First-principles data

At the PBE level, N_O in stishovite (SiO2) (No. 136) (dopant: N, 12.5%) (remark: doubtful) shows a largest atomic spin magnetic moment of 0.297 μB.

According to HSE06, a two-dimensional crystal of CrBr3 has a largest atomic spin magnetic moment of 2.915 μB.

According to r2SCAN, Ti2NiMnO6 (No. 146) has a largest atomic spin magnetic moment of 3.999 μB.

According to PBEsol, MnTe (Cmc21) has a largest atomic spin magnetic moment of 4.008 μB. Experiment gives MnTe (NiAs type, P63/mmc) an ordered moment of 5 μB (for Mn).

According to PBE, ilmenite TiCoO3 has a largest atomic spin magnetic moment of 2.446 μB. As measured, it has an ordered moment of 3.08 μB (ilmenite, for Co, 1.5 K, neutron powder diffraction).

According to PBEsol, In_Ti in ilmenite-type TiNiO3 (1/8 substitution) has a largest atomic spin magnetic moment of 1.467 μB.

According to r2SCAN, the CrTiO4(1 0 0) surface (No. 31) (film thickness 4.4 Å) has a largest atomic spin magnetic moment of 2.189 μB.

According to r2SCAN, Ni_Co in CsCl-type CoSi (No. 221) (1/16 substitution) has a largest atomic spin magnetic moment of 0.997 μB.

According to PBEsol, Nb_Si (site 1 of 2) in ZrHfSi2O8 (No. 8) (1/6 substitution) (remark: doubtful) has a largest atomic spin magnetic moment of 0.327 μB.

According to PBE, VKH3 (No. 221) has a largest atomic spin magnetic moment of 2.581 μB.

According to PBE, CoCd3Se3S (No. 38) has a largest atomic spin magnetic moment of 2.342 μB and an energy relative to the composition-weighted average of Cd3CoS4 and Cd3CoSe4 in their Amm2 forms of 17.94 meV/atom.

According to r2SCAN, CrNb2Ta3N6 (No. 143) (remark: doubtful) has a largest atomic spin magnetic moment of 2.030 μB.

At the PBE+U level, Cl_O in rutile TiO2 (No. 136) (1/16 substitution) shows a largest atomic spin magnetic moment of 0.384 μB.

At the PBE level, spinel MnSc2Se4 shows a largest atomic spin magnetic moment of 4.235 μB. In experiments on it, the ordered moment is 3.57 μB (for Mn, 1.25 K, neutron powder diffraction).

According to PBEsol, the hexagonal GdCl3(0001) surface (film thickness 6.1 Å) has a largest atomic spin magnetic moment of 6.787 μB.

At the HSEsol level, neutral C_i in C (No. 69) (24-atom host supercell) shows a largest atomic spin magnetic moment of 0.167 μB.